| Crystal | Space group | System | Theory | Result | observed |
|---|---|---|---|---|---|
| Ta2O5 | Cm | +4.5% shear strain between [100] and [010] | LDA | calculated band gap 2.98 eV | unstrained Ta2O5 (Amm2): band gap 4.0 eV (powder, diffuse reflectance) |
| MgPbSSe | R3m | -2.4% biaxial strain in the (11-20) plane | PET-OMAD-S (machine-learned potential) | energy relative to the unstrained cell 9.004 meV/atom; mean in-plane stress, positive in tension -2.705 GPa | - |
| monoclinic C4HfNb2Ta | #12 | biaxially strained by -3% in the (001) plane, cell otherwise fixed | PBEsol | calculated band gap 0.00 eV | - |
| TiSSe | - | sheet | PBE | density of states within about 0.2 eV of the Fermi level 0.200 states/eV per atom | - |